Calculated properties

Task: estimate the r²SCAN result for LaCuS2 (P21/c).
Answer: enthalpy of formation -1.69 eV/atom

Task: estimate the r2SCAN+rVV10 result for LiPt2Al (Fm-3m).
Answer: enthalpy of formation -0.97 eV/atom

Task: estimate the rev-vdW-DF2 result for CaTiCl6 (R-3).
Answer: enthalpy of formation -2.03 eV/atom

Q: What does r²SCAN give for KNaGdNbO5 (P4/nmm)?
A: The enthalpy of formation is -2.90 eV/atom.

Q: What does r²SCAN give for In4Si3O8 (C2)?
A: The enthalpy of formation is -2.09 eV/atom.

Task: estimate the r²SCAN result for Ag3NbS4 (P-43m).
Answer: enthalpy of formation -0.56 eV/atom

Q: What does r²SCAN give for AcCu (Pnma)?
A: The enthalpy of formation is -0.13 eV/atom.

Q: What does r2SCAN+rVV10 give for Pb4Sn2Ta2O13 (Imm2)?
A: The enthalpy of formation is -2.17 eV/atom.

Task: estimate the r²SCAN result for Pb2UO5 (P2/m).
Answer: enthalpy of formation -2.24 eV/atom

Task: estimate the r²SCAN result for Nb2Bi2N (P-3m1).
Answer: enthalpy of formation -0.47 eV/atom

Q: What does r²SCAN give for calcite CaCO3?
A: The enthalpy of formation is -2.43 eV/atom.
In experiments on it, the formation enthalpy is -288.4 kcal/mol, or -2.501 eV/atom (298 K, from sum of reaction enthalpies).

Task: estimate the r2SCAN+U result for double perovskite Ba2MnMoO6 (Fm-3m).
Answer: enthalpy of formation -2.66 eV/atom

Q: What does r2SCAN+rVV10 give for TlBi(PO4)2 (I-4)?
A: The enthalpy of formation is -1.95 eV/atom.

Q: What does r2SCAN+U give for Cu3VO4 (I-42m)?
A: The enthalpy of formation is -1.28 eV/atom.

Task: estimate the r²SCAN result for cubic Ba2BiTaO6 (Fm-3m).
Answer: enthalpy of formation -2.76 eV/atom

Q: What does r²SCAN give for NiCuAl4 (P4/mmm)?
A: The enthalpy of formation is -0.34 eV/atom.

Q: What does r2SCAN+U give for CoAl3O6 (R-3)?
A: The enthalpy of formation is -2.83 eV/atom.

Task: estimate the r2SCAN+U result for LaCoO3 (R-3c) (non-spin-polarized).
Answer: enthalpy of formation -2.53 eV/atom
In experiments on LaCoO3 (R-3c), the formation enthalpy is -1232 kJ/mol (powder, 298.15 K, acid solution calorimetry).

Task: estimate the r2SCAN+rVV10 result for SrCd2I6 (P-31m).
Answer: enthalpy of formation -1.10 eV/atom

Task: estimate the r²SCAN result for NaLi2BaH5 (P4/mmm).
Answer: enthalpy of formation -0.47 eV/atom

Q: What does HSE06 give for Cu4AuSc5O10 (R-3m)?
A: The enthalpy of formation is -2.49 eV/atom.

Q: What does r²SCAN give for NpBi (Fm-3m)?
A: The enthalpy of formation is -0.70 eV/atom.

Q: What does HSE06+D3 give for PbO2 (P42/nmc)?
A: The enthalpy of formation is -0.76 eV/atom.
Experimentally, PbO2 (plattnerite, P42/mnm) has a formation enthalpy of -277.4 kJ/mol (298.15 K).

Task: estimate the r2SCAN+rVV10 result for CsPd3Bi2 (I4mm).
Answer: enthalpy of formation -0.28 eV/atom